Al₃GaP₂As₂ in Amm2 by HSE06 hybrid DFT => volume per atom 22 Å³/atom
Na2LiCa6N3Te3 in C2/m by PET-OMAD-S+D3(BJ) (machine-learned potential) => volume per atom 20 Å³/atom
In₆Pt₂PrLaMg₂ in Pmm2 by MACE-MPA-0 (machine-learned potential) => volume per atom 24 Å³/atom
YPtSn in P-62m by DFT (PBEsol) => volume per atom 21 Å³/atom
CuLiMgSiSTe₃ in P1 by r2SCAN meta-GGA => volume per atom 26 Å³/atom
Ca6ZnGa in I4/mmm by MACE-MPA-0 (machine-learned potential) => volume per atom 33 Å³/atom
Cd₁₂Gd₃La in P6̄m2 by r2SCAN meta-GGA => volume per atom 24 Å³/atom
Ag₂Pd₅ in C2/c by PET-MAD-S 1.6 (machine-learned potential) => volume per atom 16 Å³/atom
TmRbO₂ in R3̄m by r2SCAN meta-GGA => volume per atom 17 Å³/atom; vs lab value: volume = 16.57 Å³/atom (diffraction)
Ruddlesden-Popper SnBa₂O₄ in I4/mmm by rigid-ion Morse (force field) => volume per atom 16 Å³/atom; vs lab value: volume = 16.17 Å³/atom (diffraction)
CdZnFr₂Sb₂ in Amm2 by r2SCAN meta-GGA => volume per atom 40 Å³/atom
In₃Ca₂ in Fdd2 by r2SCAN meta-GGA => volume per atom 28 Å³/atom